{"compound": "β-Ge3N4", "space_group": "P63/m", "system": "(0001) surface, 6.2 Å film", "method": "PBEsol", "remark": "doubtful: it includes the strain energy of another functional's geometry", "E_surf [J m-2]": 2.07}
{"compound": "tetragonal Ti-Co compound TiCo", "space_group": "P4/mmm, #123", "method": "PBEsol", "bulk elastic modulus [GPa]": 181, "experiment": "TiCo (Pm-3m): bulk modulus = 154 GPa"}
{"compound": "hexagonal titanium oxide TiO₂", "space_group": "P6₂22, #180", "system": "(101̄1)-oriented surface, thickness t = 7.8 Å", "method": "PBEsol", "E_surf [J m-2]": 0.28, "experiment": "TiO2 (rutile, P42/mnm): mean surface energy = 2.2 J/m² (anhydrous surface)"}
{"compound": "orthorhombic SnGeSi₄", "space_group": "Imm2, #44", "system": "(010)-oriented surface, d_slab = 6.0 Å, hydrogen termination", "method": "PBEsol", "valence band maximum below the vacuum level [eV]": 4.56}
{"compound": "Hf4TaNb3Re4", "space_group": "P2/m", "method": "PBEsol", "formation energy [eV/atom]": -0.30}
{"compound": "IrO2", "space_group": "P42/mnm", "system": "N substituting for O, 1 in 16", "method": "PBE", "lattice parameter a [angstrom]": 4.540, "c-axis length [angstrom]": 3.179, "mean distance between the dopant and its 3 nearest neighbours [angstrom]": 1.931, "per-atom volume change ΔV/V0 [%]": -0.004}
{"compound": "trigonal potassium platinum carbide K₂PtC₂", "space_group": "P3̄m1, #164", "system": "(112̄0)-oriented surface, thickness t = 10.2 Å", "method": "TPSS", "EA [eV]": 1.44}
{"compound": "CuPt-ordered InAs₀.₅Sb₀.₅", "system": "(112̄0)-oriented surface, thickness t = 8.9 Å", "method": "PBE", "calculated bandgap [eV]": 0.76, "experiment": "InAs0.5Sb0.5 (alloy, zinc blende, F-43m): band gap = 0.11 eV (film, 5 K, magneto-infrared transmission)"}
{"compound": "TiTaSi4", "space_group": "Amm2", "system": "(010) surface, 3.5 Å film", "method": "r2SCAN", "E_surf [J m-2]": 2.11}
{"compound": "rhombohedral vanadium cobalt nickel silicide VCoNiSi₃", "space_group": "R3m, #160", "method": "PBEsol", "volume [Å3/atom]": 12.9}
{"compound": "hexagonal indium aluminum sulfide InAlS₃", "space_group": "P6₃/mmc, #194", "system": "(101̄0)-oriented surface, thickness t = 10.2 Å", "method": "HSE06@PBE", "EA [eV]": 4.36}
{"compound": "hexagonal indium gallium aluminum oxide In₂GaAlO₆", "space_group": "P6̄m2, #187", "method": "PBEsol", "lattice parameter a [angstrom]": 3.291, "c-axis length [angstrom]": 11.97}
{"compound": "rhombohedral ordered Al₀.₇₅In₀.₂₅", "space_group": "R3̄m, #166", "system": "at a (111) biaxial strain of -1.5%", "method": "r2SCAN", "DOS near EF (about ±0.4 eV) [states/eV per atom]": 0.415}
{"compound": "CaF2", "space_group": "Pmc21", "system": "(010) surface, 12.5 Å film", "method": "r2SCAN", "mean nearest-neighbor separation [angstrom]": 2.247, "film thickness measured between the outermost atomic centers [angstrom]": 11.12, "shortest interatomic distance [angstrom]": 2.120}
{"compound": "In2GaAlP4", "space_group": "Cm", "system": "(010) surface, 8.0 Å film", "method": "r2SCAN", "valence band maximum below the vacuum level [eV]": 5.65}
{"compound": "tetragonal Ir-Co-Al compound IrCoAl₂", "space_group": "P4/mmm, #123", "system": "(110)-oriented surface, thickness t = 6.2 Å", "method": "CHGNet 0.3.0 (machine-learned potential)", "E_surf [J m-2]": 1.17}